formula & symmetry & case & expt. & theory & volume [Å³ per atom] \\
\hline
ordered TiPtSi0.5Ge0.5 & P2_1/m & under an applied pressure of 8 GPa & - & PET-OMat-S (machine-learned potential) & 15 \\
EuZn & Pnma & - & EuZn (Pm-3m): volume 27.61 Å³/atom (diffraction) & PET-OMat-S (machine-learned potential) & 28 \\
zinc-blende beryllium selenide & - & -1% biaxial strain parallel to (111) & - & DFT-r2SCAN & 17 \\
Ti2SiGeO8 & I-4m2 & - & - & SCAN+rVV10 & 10 \\